[PBEsol] intermetallic Ta2Ag [No. 164]: calculated density = 14.84 g/cm³, average nearest-neighbor distance ⟨d_NN⟩ = 2.611 angstrom, length of lattice vector a = 4.822 angstrom, lattice parameter c = 2.611 angstrom, average distance from the Ta site to its 14 nearest neighbors = 3.029 angstrom
[PBEsol] In2PAs [No. 115]: calculated density = 5.213 g/cm³, average nearest-neighbor distance ⟨d_NN⟩ = 2.575 angstrom, length of lattice vector a = 4.229 angstrom, lattice parameter c = 5.977 angstrom, average distance from the As site to its 4 nearest neighbors = 2.619 angstrom
[PBEsol] HfTi2B6 (hafnium titanium boride) [No. 166]: calculated density = 7.041 g/cm³, average nearest-neighbor distance ⟨d_NN⟩ = 1.973 angstrom, length of lattice vector a = 5.297 angstrom, lattice parameter c = 9.875 angstrom, average bond length from Ti to its 12 closest atoms = 2.411 angstrom, average bond length from Hf to its 12 closest atoms = 2.418 angstrom
[PBEsol] MoWC2 (molybdenum tungsten carbide) [No. 164]: calculated density = 12.23 g/cm³, average nearest-neighbor distance ⟨d_NN⟩ = 2.193 angstrom, length of lattice vector a = 2.892 angstrom, lattice parameter c = 5.696 angstrom, average distance from the W site to its 6 nearest neighbors = 2.192 angstrom
[PBEsol] CaRh2P2 (calcium rhodium phosphide) [No. 139]: calculated density = 6.681 g/cm³, average nearest-neighbor distance ⟨d_NN⟩ = 2.450 angstrom, length of lattice vector a = 3.981 angstrom, lattice parameter c = 9.653 angstrom, average distance from the P site to its 5 nearest neighbors = 2.347 angstrom [measured: a = 4.018, c = 9.655 Å (ThCr2Si2-type collapsed tetragonal, single crystal, X-ray diffraction)]
[PBEsol] YHf2B6 [R-3m]: calculated density = 9.103 g/cm³, average nearest-neighbor distance ⟨d_NN⟩ = 2.059 angstrom, length of lattice vector a = 5.501 angstrom, lattice parameter c = 10.67 angstrom, average bond length from Y to its 12 closest atoms = 2.561 angstrom, average bond length from Hf to its 12 closest atoms = 2.550 angstrom
[PBEsol] cristobalite-type BAsO4 [I-4]: calculated density = 3.569 g/cm³, average nearest-neighbor distance ⟨d_NN⟩ = 1.515 angstrom, length of lattice vector a = 4.522 angstrom, lattice parameter c = 6.814 angstrom, average distance from the As site to its 4 nearest neighbors = 1.721 angstrom [measured: density = 3.64 g/cm³, a = 4.466, c = 6.814 Å (diffraction)]
[PBEsol] Ca [Im-3m]: calculated density = 1.648 g/cm³, average nearest-neighbor distance ⟨d_NN⟩ = 3.743 angstrom, length of lattice vector a = 4.323 angstrom, shortest distance between calcium and a neighbouring atom = 3.743 angstrom [measured: density = 1.487 g/cm³ (bcc, 773 K), a = 4.48 Å (β, bcc, high-temperature phase)]